Calculated properties

Crystal, Symmetry, System, Theory, Remark, Result, experiment
Cd2HgMgTe4, Cm, -, SCAN+rVV10, -, mean electron mass 0.06 electron masses, -
RaSb2O6, P-31m, -, r²SCANh, -, calculated band gap 4.4 eV, -
In8NAs7, R3, +4.5% shear strain between [1-100] and [0001], r2SCAN meta-GGA, -, energy relative to the unstrained cell 4.604 meV/atom; shear stress 1.342 GPa, -
TiNi6Ge6, P6/mmm, -, HISS, -, density of states within about 0.4 eV of the Fermi level 0.312 states/eV per atom; spin polarisation near the Fermi level -12.45 %; largest spin moment on one atom 1.043 μB, -
Zn5In2S8, I-4m2, +1.6% uniaxial deformation along [110], TM, -, calculated smallest direct gap 1.650 eV, "unstrained Zn5In2S8 (P3m1): band gap = 2.88 eV (powder, diffuse reflectance)"
Lu2TaNbO8, P-1, -, HSE06 hybrid DFT, -, calculated band gap 5.1 eV, -
Ti4Ru6Bi2SbAs, Cm, "-3% biaxial strain in the (001) plane, other dimensions held", HSE06 hybrid DFT, -, calculated band gap 0.8 eV, -
Ga2B2P3Sb, R3m, -, DFT (PBEsol), -, volume 17 Å³ per atom, -
delafossite LaCuO2, R-3m, -3% biaxial strain in the (11-20) plane, DFT (PBEsol), doubtful, hole mass (harmonic mean over directions) 1.838 m_e, -
Cr2ZrTiN4, C2/m, 120° magnetic spiral, DFT (PBEsol), -, density of states within about 0.4 eV of the Fermi level 0.656 states/eV per atom; largest spin moment on one atom 1.791 μB; energy relative to the parallel start 209.1 meV per Cr atom, -
Hf2Ti2SnS10, C2/m, under biaxial strain of +2.4% in the (100) plane, rev-vdW-DF2, -, volume 22 Å³ per atom, -
C18H16S2, P2_1/c, at 4.5 GPa, rVV10, -, mean electron mass 2.25 electron masses, -
VMoFe, P4/nmm, on the lattice of VCrFe, DFT-LDA, -, net moment 0.3 μB per atom, -
Cd2Zn2Se3Te, C2, under biaxial strain of -1% in the (001) plane, B1WC, -, calculated band gap 1.6 eV, -
InAl3STe5, Cm, -, rVV10, -, volume 31 Å³ per atom, -
AgScS2, P3m1, -, DFT-LDA, -, calculated smallest direct gap 1.673 eV, -
HfPtCuIn, F-43m, -, r2SCAN meta-GGA, -, density 13.55 g/cm³; mean distance to the nearest neighbour 2.801 Å; lattice constant a 6.468 Å; mean distance from the Pt site to its 8 nearest neighbours 2.801 Å, -
87R-SiC, -, under biaxial strain of +2.4% in the (0001) plane, r²SCAN+D4, -, "energy relative to the unstrained cell 22.01 meV/atom; mean in-plane stress, positive in tension 13.64 GPa", -
AgPtCuAl5, P4mm, -1.5% uniaxial deformation along [001], DFT (PBEsol), -, volume 15 Å³ per atom, -
chalcopyrite CuBSe2, -, -, HSE06 hybrid DFT, -, calculated band gap 2.4 eV, -
Pt2PdNi3, P3m1, -, EAM (force field), -, lowest optical phonon at the zone centre (negative if imaginary) 46.04 cm⁻¹, -
ScAsO4, P21/c, -, rSCAN, -, volume 10 Å³ per atom, -
WZr2Se3Te3, Cm, at 4 GPa, r²SCAN+rVV10, -, density of states within about 0.2 eV of the Fermi level 0.435 states/eV per atom; shear modulus (Hill average) 33.84 GPa; Young's modulus (Hill average) 85.39 GPa; Poisson's ratio (Hill average) 0.262, -
AlB2-type VB2, P6/mmm, -, WC, -, density of states within about 0.2 eV of the Fermi level 0.405 states/eV per atom; mean Fermi velocity 4.902 10⁵ m/s, -
AlGeNO2, Imma, -, M05, -, calculated smallest direct gap 1.912 eV, -
Nb3SiC, Cmcm, -, r2SCAN meta-GGA, -, density of states within about 0.2 eV of the Fermi level 0.449 states/eV per atom, -
Mg2Ir3Ga, R-3m, on the lattice of Mg2Co3Ga, DFT (PBEsol), -, density of states within about 0.2 eV of the Fermi level 1.009 states/eV per atom; shear modulus (Hill average) 76.20 GPa; Young's modulus (Hill average) 213.9 GPa; elastic constant C11 594.6 GPa; elastic constant C12 451.8 GPa; elastic constant C13 235.2 GPa, -
Sr2NiO3Br, P4/nmm, -, HSE06 hybrid DFT, -, energy of formation -2.1 eV per atom, -
γ-TeO2, -, +1% uniaxial deformation along [001], r2SCAN meta-GGA, -, "hole mass (harmonic mean over directions) 3.748 m_e; median energy of the optical transitions 6.880 eV; energy relative to the unstrained cell 0.103 meV/atom; uniaxial stress, positive in tension 0.363 GPa", -
Co5NiCu4, P3m1, -, r2SCAN meta-GGA, -, energy of formation 0.1 eV per atom, -
GeGaSbSe, P3m1, -, BLYP+D3, doubtful: it relaxed to a cell whose proportions differ from the given one's by over 8%; without LO-TO splitting, top optical phonon 276 cm⁻¹, -
UAgAl, P63/mmc, -, r2SCAN meta-GGA, -, net moment 1.1 μB per atom, -